DFT-PBE gives 4H-silicon carbide an a of 3.099 Å, a c-axis lattice parameter of 10.14 Å, a density ρ of 3.157 g/cm3, an average distance from each atom to its closest neighbor of 1.897 Å and a shortest distance between non-H atoms of 1.896 Å. In experiments on SiC (P63mc), a = 3.079, c = 10.073 Å (4H) and the density is 3.21 g/cm³ (4-layer polytype, ceramic, sintered, mixed 4H/6H, powder with 0.6 wt% O).

DFT-r2SCAN predicts that As substituting for S in ScTlS2 [P63/mmc] (1 in 16) has an a of 3.799 Å, a c-axis lattice parameter of 14.95 Å, an avg. dopant–NN distance (3 neighbors) of 2.748 Å and a relative change in volume per atom of 0.420 %.

DFT-PBE predicts that Al-site Si in Mo6PtAl [Pm-3, #200] (1/4 substitution) has an a of 4.977 Å, an avg. dopant–NN distance (12 neighbors) of 2.753 Å and a relative change in volume per atom of -0.434 %.

DFT-r2SCAN gives O-site N in antifluorite potassium oxide [Fm-3m, #225] (1/8 substitution) an a of 6.413 Å, an avg. dopant–NN distance (8 neighbors) of 2.836 Å and a relative change in volume per atom of 1.949 %.

DFT-PBE predicts that La6GaAs [P4/mmm, #123] has an a of 4.908 Å and a c-axis lattice parameter of 9.800 Å.

r²SCAN+D3(BJ) predicts that Mo-site Sb (site 2 of 4) in Mo4S3Se3Te2 [P3m1, #156] (doped with 25% antimony) has an a of 3.400 Å, a c-axis lattice parameter of 26.21 Å, an avg. dopant–NN distance (6 neighbors) of 2.616 Å and a relative change in volume per atom of 6.326 %.

DFT-r2SCAN predicts that In-site Al (next to 8 In, 2 Sr and 2 Zr) in SrZrIn6 [P4/mmm, #123] (doped with 4.17% aluminum) has an a of 4.610 Å, a c-axis lattice parameter of 9.303 Å, an avg. dopant–NN distance (12 neighbors) of 3.225 Å and a relative change in volume per atom of -0.926 %.

DFT-PBEsol gives tetragonal diplatinum silicide an a of 3.929 Å, a c-axis lattice parameter of 5.946 Å, a density ρ of 15.13 g/cm3, an average distance from each atom to its closest neighbor of 2.464 Å and a shortest interatomic distance of 2.464 Å. Experimentally, it has a = 3.933, c = 5.91 Å (α, ZrH2 type, at 34 at.% Si) and a density of 15.196 g/cm³ (α, ZrH2 type, at 34 at.% Si, X-ray density).

DFT-PBEsol predicts that KIn3 [Fm-3m, #225] has an a of 7.581 Å, a density ρ of 5.846 g/cm3, an average distance from each atom to its closest neighbor of 3.283 Å and a shortest interatomic distance of 3.283 Å.

DFT-PBEsol predicts that Hf4Tl3 [P6/mmm, #191] has an a of 5.685 Å, a c-axis lattice parameter of 5.422 Å, a density ρ of 14.52 g/cm3, an average distance from each atom to its closest neighbor of 2.858 Å and an average distance from Tl to its 12 nearest neighbors of 3.064 Å.

DFT-r2SCAN predicts that Te-site As in monoclinic silver telluride (1/8 substitution) has an a of 7.952 Å, a cell parameter along the b axis of 4.468 Å, a c-axis lattice parameter of 8.994 Å, an avg. dopant–NN distance (8 neighbors) of 2.774 Å and a relative change in volume per atom of -2.352 %.

DFT-r2SCAN gives As-site Se (site 7 of 8) in ordered In0.25Ga0.75As [P3m1, #156] (1/24 substitution) an a of 4.089 Å, a c-axis lattice parameter of 26.84 Å, an avg. dopant–NN distance (4 neighbors) of 2.585 Å and a relative change in volume per atom of 0.534 %.

DFT-PBE gives Ga2Ge2O7 [C2/c, #15] an a of 7.384 Å, a cell parameter along the b axis of 8.105 Å, a c-axis lattice parameter of 9.966 Å, a density ρ of 4.755 g/cm3, an average distance from each atom to its closest neighbor of 1.779 Å and an interaxial angle β in the conventional cell of 111.7 deg.

DFT-PBE gives TaNb2P3 [P-6m2, #187] an a of 3.327 Å and a c-axis lattice parameter of 10.02 Å.

DFT-PBEsol gives Si-site Ga in TaSiC2 [P3m1, #156] (1/9 substitution) an a of 3.221 Å, a c-axis lattice parameter of 5.480 Å, an avg. dopant–NN distance (4 neighbors) of 2.064 Å and a relative change in volume per atom of 0.967 %.

DFT-PBEsol predicts that FeB-type YNi has an a of 7.045 Å, a cell parameter along the b axis of 4.068 Å, a c-axis lattice parameter of 5.395 Å, a density ρ of 6.341 g/cm3, an average distance from each atom to its closest neighbor of 2.656 Å and a shortest interatomic distance of 2.478 Å. Experiment gives it a = 7.12 Å (single crystal, single-crystal rotation and Weissenberg X-ray photographs, on the paper's own axes).

DFT-PBE gives N-site S in willemite-II silicon nitride (1/16 substitution) an a of 6.608 Å, an avg. dopant–NN distance (3 neighbors) of 2.140 Å and a relative change in volume per atom of 4.647 %.

PBE+D3(BJ) gives TiMoS2Se2 [P3m1] an a of 3.287 Å and a c-axis lattice parameter of 24.35 Å.

DFT-PBEsol gives Zn-site Al (site 2 of 2) in ordered Mg0.5Zn0.5O [P3m1, #156] (1/8 substitution) an a of 3.262 Å, a c-axis lattice parameter of 10.31 Å, an avg. dopant–NN distance (4 neighbors) of 1.816 Å and a relative change in volume per atom of 0.055 %.

DFT-PBE gives Sr2HfTiO6 [I4/m, #87] an a of 5.660 Å and a c-axis lattice parameter of 8.116 Å.

DFT-PBE predicts that Se-site I in AgSbSeTe [P3m1, #156] (-2% (0001) epitaxial strain, dopant fraction 1/9) has an a of 4.151 Å, a c-axis lattice parameter of 7.348 Å, an avg. dopant–NN distance (6 neighbors) of 3.301 Å and a relative change in volume per atom of 3.595 %.

DFT-r2SCAN predicts that In substituting for Sn (next to 4 Ge) in Sn2GeSi [P3m1] (1 in 16) has an a of 4.253 Å, a c-axis lattice parameter of 14.25 Å, an avg. dopant–NN distance (4 neighbors) of 2.611 Å and a relative change in volume per atom of -0.255 %.

DFT-PBE predicts that Ni4As3Bi [Pmm2, #25] has an a of 3.755 Å, a cell parameter along the b axis of 5.131 Å, a c-axis lattice parameter of 6.619 Å, a density ρ of 8.706 g/cm3, an average distance from each atom to its closest neighbor of 2.459 Å and an average distance from Bi to its 6 nearest neighbors of 2.669 Å.

DFT-PBEsol predicts that Sr-site Ca in C14 SrMg2 [P6_3/mmc, #194] (1/12 substitution) has an a of 6.404 Å, a c-axis lattice parameter of 10.21 Å, an avg. dopant–NN distance (16 neighbors) of 3.740 Å and a relative change in volume per atom of -0.780 %.

DFT-PBEsol predicts that Sn substituting for Sb in Na2Mn2AsSb [P4mm] (1 in 4) (remark: not the ground state) has an a of 3.935 Å, a c-axis lattice parameter of 7.531 Å, an avg. dopant–NN distance (4 neighbors) of 2.609 Å and a relative change in volume per atom of 0.788 %.

DFT-PBEsol predicts that Si-site B (site 1 of 4) in GeSi2N4 [Pm, #6] (1/8 substitution) has an a of 7.693 Å, a cell parameter along the b axis of 2.939 Å, a c-axis lattice parameter of 7.710 Å, an avg. dopant–NN distance (4 neighbors) of 1.610 Å and a relative change in volume per atom of -2.443 %.

DFT-PBE predicts that cubic lithium sulfide has an a of 5.706 Å, a density ρ of 1.643 g/cm3, an average distance from each atom to its closest neighbor of 2.471 Å and a shortest interatomic distance of 2.471 Å. As measured, Li2S (Fm-3m) has a = 5.71 Å (fluorite, X-ray diffraction) and a density of 1.66 g/cm³ (given as specific gravity).

DFT-PBEsol gives LaBa2TaO6 [C2/m, #12] an a of 10.47 Å, a cell parameter along the b axis of 6.056 Å, a c-axis lattice parameter of 6.143 Å, a density ρ of 7.198 g/cm3, an average distance from each atom to its closest neighbor of 2.173 Å and an interaxial angle β in the conventional cell of 125.1 deg.

DFT-r2SCAN gives ordered Cd0.5Zn0.5Te [P3m1, #156] an a of 4.461 Å and a c-axis lattice parameter of 7.390 Å.

PBE+D3(BJ) predicts that Re substituting for Mo in TaMoS3Se [P3m1] (1 in 4) has an a of 3.256 Å, a c-axis lattice parameter of 12.07 Å, an avg. dopant–NN distance (6 neighbors) of 2.404 Å and a relative change in volume per atom of -1.093 %.

DFT-PBE predicts that cristobalite-type aluminum phosphate [I-4, #82] has an a of 5.079 Å, a c-axis lattice parameter of 7.459 Å, a density ρ of 2.105 g/cm3, an average distance from each atom to its closest neighbor of 1.578 Å and a shortest interatomic distance of 1.542 Å. Experimentally, AlPO4 (phase not stated) has a density of 2.56 g/cm³ (specific gravity).

DFT-r2SCAN predicts that GeSi2C2Sn [I-4m2, #119] has an a of 3.494 Å, a c-axis lattice parameter of 15.18 Å, a density ρ of 4.868 g/cm3, an average distance from each atom to its closest neighbor of 2.084 Å and a shortest interatomic distance of 2.004 Å.